Simulation summary

W3Re (space group Immm), +1.6% uniaxial strain along [010] by EAM (force field) => mean atomic volume 15 Å3/atom
ZrTi2Si2Ge (space group Cmmm), +1.5% uniaxial strain along [100] by rSCAN => mean atomic volume 16 Å3/atom
PbTiO2Se (space group P4/mmm), on the lattice of PbTiO2S by MACE-MPA-0 (machine-learned potential) => GH 58.84 GPa, Young's modulus E in the Hill approximation 154.2 GPa, elastic constant C11 268.8 GPa, elastic constant C12 136.3 GPa, elastic constant C13 50.74 GPa, elastic constant C33 227.3 GPa
ordered AlAs0.5Sb0.5 (space group P4/mmm) by PET-MAD-S 1.6 (machine-learned potential) => bulk modulus B0 74 GPa
Sr2ZrTiO6 (space group Amm2) by mBJ => computed energy band gap 3.6 eV
VSSe, sheet, +0.5% biaxial strain in its plane by HSE (remark: doubtful) => E_vac − E_CBM 5.8 eV
rock-salt thallium chloride by HSEsol => computed energy band gap 2.8 eV [experiment: TlCl (CsCl structure, Pm-3m): band gap 3.25 eV (4.2 K, indirect, X6+ to R6-)]
ZrTa3Si4 (space group Pmm2) by GGA-PBEsol (remark: doubtful) => mean nearest-neighbour (NN) spacing 2.642 Å, unit cell dimension b 7.891 Å, cell length c 4.821 Å, mean Ta-site bond distance (CN = 12) 2.881 Å
hexagonal diamond silicon (space group P63/mmc), +1% biaxial strain in the (10-10) plane by spline MEAM (force field) => ΔE vs. the undeformed cell 2.736 meV per atom, mean in-plane normal stress in the tension-positive convention 2.211 GPa
tantalum pentoxide (space group Cm), +1.5% shear strain between [001] and [010] by HSE06@PBE => computed minimum direct band gap 5.135 eV [experiment: unstrained Ta2O5 (Amm2): band gap 4.0 eV (powder, diffuse reflectance)]
HfTa3C2O2 (space group P3m1) by GGA-PBE => formation energy from the elements -1.0 eV/atom
MoVS3Te (space group P3m1), -1.2% biaxial strain in the (0001) plane by DFT-LDA => computed energy band gap 0.0 eV
ordered In0.75Ga0.25Se0.5S0.5 (space group P3m1) by PBE+D3(BJ) => formation energy from the elements -0.5 eV/atom
ordered Sn0.375Ge0.0625Si0.5625 (space group R3m) by GGA-PBE => formation energy from the elements 0.2 eV/atom
ordered ZnGe0.5Si0.5N2 (space group P21), +3% biaxial strain in the (001) plane, other dimensions held by GGA-PBEsol (remark: doubtful) => directionally averaged hole effective mass (harmonic mean) 0.671 m₀
cubic SrTiO3 (space group Pm-3m) by SevenNet-0 (machine-learned potential) => GH 98.94 GPa, Young's modulus E in the Hill approximation 247.8 GPa, elastic constant C11 302.2 GPa, elastic constant C12 99.18 GPa, elastic constant C44 97.28 GPa [experiment: shear modulus 117 GPa (cubic perovskite), Young's modulus 285 GPa, C11 322 GPa (cubic perovskite, resonant ultrasound spectroscopy), C12 100.64 GPa (cubic, single crystal, 298 K), C44 125 GPa (cubic perovskite, resonant ultrasound spectroscopy)]
PtNiGeSi (space group Pmn21), -1.5% uniaxial strain along [010] by DFT-LDA => longest center-to-vertex distance in the Si coordination polyhedron 2.480 Å, mean transverse normal strain 0.641 %
Zr2InC MAX phase, -1.5% biaxial strain in the (0001) plane by r²SCAN => near-Fermi-level density of states (DOS, window half-width ≈ 0.2 eV) 0.258 states/eV per atom, ΔE vs. the undeformed cell 7.982 meV per atom, mean in-plane normal stress in the tension-positive convention -4.696 GPa
NaGeI3 (space group Pm-3m) by r²SCAN => computed minimum direct band gap 0.372 eV
Sr2RuTaO6 (space group P4/mmm), +1.5% uniaxial strain along [110] by SevenNet-l3i5 (machine-learned potential) => mean atomic volume 13 Å3/atom
nickel by DFT-LDA => net spin moment 0.6 μB per atom [experiment: saturation moment per atom 0.6 μB (bulk)]
Pb2ZrSnO6 (space group Amm2), at 6 GPa by r²SCAN => longest center-to-vertex distance in the O coordination polyhedron 2.133 Å, relative volume change -3.828 %
Sr2NbTiO6 (space group P4/mmm) by r²SCAN => mean atomic volume 13 Å3/atom
Al4PAs3 (space group Amm2) by WC => directionally averaged hole effective mass (harmonic mean) 0.239 m₀
tetragonal LiH2N, at 4 GPa by GGA-PBEsol (remark: without LO-TO splitting) => maximum zone-center phonon frequency (no LO-TO splitting) 3394 cm-1 [experiment: LiH2N (tetragonal lithium amide, I-4) at ambient pressure: highest zone-centre phonon 3324 cm⁻¹ (powder, Raman microscopy)]
β-K2SO4-type barium orthosilicate, +0.75% biaxial strain in the (010) plane by PET-OMAD-S (machine-learned potential) => ΔE vs. the undeformed cell 0.777 meV per atom, mean in-plane normal stress in the tension-positive convention 1.035 GPa
MnFeNi (space group P3m1) by PET-OMat-S (machine-learned potential) => mean atomic volume 11 Å3/atom
δ-TiCu (space group P4/mmm), +3.6% uniaxial strain along [100] by GGA-PBEsol => ⟨vF⟩ 4.027 10⁵ m/s, ΔE vs. the undeformed cell -0.456 meV per atom, tension-positive uniaxial stress 0.424 GPa
PtPdSi2 (space group Pmn21), -1% biaxial strain in the (001) plane by GGA-PBE => near-Fermi-level density of states (DOS, window half-width ≈ 0.2 eV) 0.285 states/eV per atom, ΔE vs. the undeformed cell 2.203 meV per atom, mean in-plane normal stress in the tension-positive convention -2.269 GPa
LaRu2Cd2B (space group P4/mmm) by optB88-vdW => near-Fermi-level density of states (DOS, window half-width ≈ 0.2 eV) 0.714 states/eV per atom
ZrTaC2 (space group P4/mmm) by optB86b-vdW => mean atomic volume 12 Å3/atom
ordered Sn0.5Ge0.5Se (space group Pmc21), +2% uniaxial strain along [100], other dimensions held by GGA-PBE => effective mass of electrons 0.35 m₀